First-principles data

Calculations on monoclinic Al2Ag2SSe3 in C2, No. 5 with DFT (PBEsol) yield a volume of 23.1 Å³ per atom. With DFT-LDA, we obtain for BaSrCl4 in P4/mmm (1 + 1 superlattice) a shear modulus (Hill average) of 14.68 GPa, a Young's modulus (Hill average) of 39.54 GPa, a Poisson's ratio (Hill average) of 0.347, a longitudinal speed of sound in a polycrystal of 4.185 km/s, a transverse speed of sound in a polycrystal of 2.026 km/s and an elastic Debye temperature of 222.2 K. Calculations on tetragonal V-Ag-Al compound VAgAl2 in P4/mmm, No. 123 with r²SCAN+D3(BJ)-ATM yield a volume of 15.0 Å³ per atom. Calculations on tetragonal cadmium tin selenide (CdSnSe2) in P4/mmm, No. 123 with r2SCAN meta-GGA yield a volume of 25.0 Å³ per atom. With HSE06 hybrid DFT, we obtain for tetragonal Nb-Rh-Hg compound NbRh2Hg in I4/mmm, No. 139 ((001) plane strained biaxially by -2%) a volume of 15.5 Å³ per atom. Calculations on scheelite lanthanum orthoniobate with r2SCAN meta-GGA yield a formation energy of -3.43 eV per atom. With Stillinger-Weber (force field), we obtain for orthorhombic Zn2TeS in Pmc21, No. 26 a volume of 24.2 Å³ per atom. Calculations on SrMnRhAs2 in F222 with DFT (PBEsol) yield a transverse speed of sound in a polycrystal of 2.145 km/s and an elastic Debye temperature of 267.9 K. With rigid-ion Morse (force field), we obtain for NiAs-type BaO in P63/mmc a volume of 20.9 Å³ per atom. With DFT (PBEsol), we obtain for Pb5Se4Te in C2/m a volume of 29.3 Å³ per atom. With DFT (PBEsol), we obtain for tetragonal titanium niobium tin arsenide (TiNbSn2As2) in P4mm, No. 99 a bulk modulus of 115 GPa. With r2SCAN meta-GGA, we obtain for Hf2CTe in R-3m a density of states within about 0.2 eV of the Fermi level of 0.305 states/eV per atom, a mean Fermi velocity of 3.807 10⁵ m/s, a Drude plasma energy (mean over directions) of 2.912 eV, a Drude plasma energy (in the basal plane) of 3.354 eV and a resistivity times mean free path, ρλ (in the basal plane) of 21.62 10⁻¹⁶ Ω m². Calculations on trigonal Pb2MgSSe2 in P-3m1, No. 164 with PET-OMAD-S (machine-learned potential) (remark: without LO-TO splitting) yield a highest zone-center phonon of 246 cm⁻¹. In experiments on CdTe (F-43m), the volume is 34.01 Å³/atom (diffraction). Calculations on tetragonal cadmium(II) telluride (CdTe) in P42/mnm, No. 136 with PET-MAD-S 1.6 (machine-learned potential) yield a volume of 37.0 Å³ per atom. Calculations on orthorhombic Y2La2O4TeSe in Amm2, No. 38 ((001) plane strained biaxially by -1%) with HSE06 hybrid DFT yield a calculated smallest direct gap of 3.046 eV. Calculations on tetragonal CaRb2Cl2I2 in I4/mmm, No. 139 ((001) biaxial strain, ε∥ = +2%, ε⊥ = 0) with HSE06+BSE yield a refractive index at 589 nm with excitons of 1.909. Calculations on orthorhombic cadmium zinc selenide (CdZnSe2) in Pmc21, No. 26 with DFT-LDA yield a formation energy of -0.60 eV per atom. With HSE06 hybrid DFT, we obtain for orthorhombic GaIn4P3As2 in Imm2, No. 44 (remark: doubtful: it includes the strain energy of another functional's geometry) a formation energy of -0.35 eV per atom. Calculations on monoclinic Zn2Cd2Mg2Te5Se in C2, No. 5 with r2SCAN meta-GGA yield a hole mass (harmonic mean over directions) of 0.325 m_e, a highest zone-centre vibration of the computed cell of 281.9 cm⁻¹ and an energy of mixing from MgCdZnSe3 and MgCdZnTe3 in the Imm2 structure of 4.204 meV/atom. Calculations on cubic hafnium zirconium oxide (Hf3ZrO) in Pm-3m, No. 221 with r2SCAN meta-GGA yield a density of states within about 0.2 eV of the Fermi level of 0.648 states/eV per atom, a Drude plasma energy (mean over directions) of 4.710 eV and a resistivity times mean free path, ρλ (mean over directions) of 11.43 10⁻¹⁶ Ω m². With DFT (PBEsol), we obtain for orthorhombic TiSi3O8 in Pmmm, No. 47 a formation energy of -2.81 eV per atom. Calculations on δ-hafnium(III) nitride (uniaxial strain ∥ [111]: -0.8%) with r2SCAN meta-GGA yield a resistivity times mean free path, ρλ (in the basal plane) of 6.546 10⁻¹⁶ Ω m², a resistivity times mean free path, ρλ (along c) of 6.685 10⁻¹⁶ Ω m², an energy relative to the unstrained cell of 0.740 meV/atom and a uniaxial stress, positive in tension of -2.555 GPa. With r²SCAN+rVV10, we obtain for cubic iron rhodium cobalt silicide (FeRhCoSi) in F-43m, No. 216 (remark: doubtful: it includes the strain energy of another functional's geometry) a formation energy of -0.45 eV per atom. With DFT (PBEsol), we obtain for hexagonal Lu-Cu-Cd compound LuCuCd in P63/mmc, No. 194 a lowest optical phonon at the zone centre (negative if imaginary) of 71.42 cm⁻¹.